Simulation summary

* hexagonal MoP (molybdenum monophosphide) in No. 194, +2% biaxial strain parallel to (0001): LDA (remark: without LO-TO splitting) highest phonon wavenumber at q = 0 (without LO–TO splitting) 459 cm-1 [measured: unstrained MoP (P-6m2): highest zone-centre phonon = 409 cm⁻¹ (single crystal, Raman at room temperature)]
* CuPt-ordered InP0.5As0.5: PET-MAD-S 1.6 (machine-learned potential) transverse elastic wave velocity in the polycrystal 2.266 km/s, elastic-constant Debye temperature TD 251.3 K
* trigonal GaBP2 in No. 156: r2SCAN cell length a 3.508 Å, length of lattice vector c 11.84 Å, crystallographic density Dx 3.750 g cm⁻³, nearest-neighbor distance averaged over all atoms 2.100 Å, shortest bond length from Ga to its first coordination sphere 2.246 Å, d_max from Ga to its first coordination shell 2.345 Å
* triclinic NiSe5SF2 in No. 1: r2SCAN+rVV10 cell parameter along the b axis 7.029 Å, length of lattice vector c 7.105 Å, crystallographic density Dx 4.596 g cm⁻³, nearest-neighbor distance averaged over all atoms 2.095 Å
* chalcopyrite copper thiogallate, -2% [110] uniaxial strain: SCAN0 theoretical electronic band gap 3.1 eV [measured: unstrained CuGaS2 (I-42d): band gap = 2.33 eV]
* trigonal ordered Hf0.5Ti1.5Sn in No. 164, P-3m1 atomic arrangement with 57% mixed pairs: r2SCAN crystallographic density Dx 8.200 g cm⁻³, nearest-neighbor distance averaged over all atoms 2.794 Å
* hexagonal PdSe (palladium monoselenide) in No. 186: HSE06 density of states within about 0.2 eV of the Fermi energy 0.689 states/eV per atom, average Fermi velocity 5.097 10⁵ m/s
* triclinic C10F22 in No. 2: HISS theoretical electronic band gap 8.6 eV
* BaVO3 in Pm-3m, -1.5% uniaxial strain along [111]: MACE-MPA-0 (machine-learned potential) total energy per atom referenced to zero strain 2.349 meV atom⁻¹, stress along the uniaxial loading direction (positive for tension) -3.929 GPa
* Pb6S2SeTe3 in Pmmm, -0.75% biaxial strain in the (001) plane: HSE06 d_max from Pb to its first coordination shell 3.214 Å, relative change in the (001) interplanar spacing 0.504 %
* monoclinic NbO2 (niobium(IV) oxide) in No. 12: vdW-DF-cx density of states within about 0.4 eV of the Fermi energy 0.289 states/eV per atom
* rhombohedral Zn2Hg3STe4 in No. 160: HSE06 theoretical lowest direct band-gap energy E_dir 0.269 eV
* rhombohedral Sr-Ca-Mg-In compound SrCa3MgIn3 in No. 160, R3m atomic arrangement with 50% mixed pairs: HSE03 theoretical electronic band gap 0.0 eV
* hexagonal InGeP in No. 186, -3% biaxial strain parallel to (11-20): LDA density of states within about 0.2 eV of the Fermi energy 0.368 states/eV per atom
* Hf5SnN8 in F-43m: MVS me* 0.43 m0
* LaCuAl in P-6m2: r2SCAN crystallographic density Dx 5.541 g cm⁻³, nearest-neighbor distance averaged over all atoms 2.819 Å, cell length a 4.506 Å, length of lattice vector c 3.910 Å, Cu-site bond length averaged over the 3 nearest neighbours 2.602 Å
* PdIn2F5 in P4/mmm, +1% biaxial strain in the (001) plane: PBEsol V/N 19 Å^3/atom
* trigonal Ti2NbSi2C5 in No. 156: r2SCAN cell length a 3.238 Å, length of lattice vector c 13.47 Å, crystallographic density Dx 4.139 g cm⁻³, nearest-neighbor distance averaged over all atoms 1.952 Å
* monoclinic PbSnMgTe3 (lead tin magnesium telluride) in No. 12, C2 atomic arrangement with 57% mixed pairs: r2SCAN V/N 31 Å^3/atom
* orthorhombic Mo2InGaO8 (molybdenum indium gallium oxide) in No. 44, 2.5 GPa: r2SCAN d_max from Mo to its first coordination shell 2.043 Å, volume change -1.133 %
* tetragonal Pb4Zr3O10 (lead zirconium oxide) in No. 139: r2SCAN crystallographic density Dx 8.251 g cm⁻³, nearest-neighbor distance averaged over all atoms 2.214 Å, cell length a 4.159 Å, length of lattice vector c 29.38 Å, mean first-shell distance at the Pb site 2.886 Å
* tetragonal La4PTe3 in No. 139: PBEsol V/N 31 Å^3/atom
* Ga6NP4As in P3m1: GFN1-xTB (tight binding) wavenumber of the lowest-lying optical phonon at the Brillouin zone centre (negative if imaginary) 39.46 cm-1
* trigonal ZrHf3S5Te3 in No. 156: optB88-vdW formation energy -1.5 eV per atom
* trigonal CaAg2S2 (calcium silver sulfide) in No. 164: GW (G₀W₀@HSE06) theoretical lowest direct band-gap energy E_dir 2.116 eV, median optical transition energy 6.702 eV
* monoclinic Sr-Ag-Sn compound Sr2AgSn in No. 11: HSE06 theoretical electronic band gap 0.0 eV
* AtBr2Cl in Cmc21: PET-MAD-S 1.6+D3(BJ) (machine-learned potential) formation energy -0.4 eV per atom
* orthorhombic TiTa2C (titanium tantalum carbide) in No. 65, using the ZrTa2C cell parameters: HSE06 theoretical electronic band gap 0.0 eV
* Ce2Au2O2TeS in Imma: PBEsol V/N 19 Å^3/atom
* hexagonal U-Nb compound U2Nb in No. 191: HSE06 formation energy 0.0 eV per atom
* Li4Tl2Al2Se3S5 in P1: PBEsol hole effective mass (harmonic mean over directions) 0.540 m0
* monoclinic C5FeO5 in No. 15, 1.5 GPa: r2SCAN+D3(BJ) me* 3.56 m0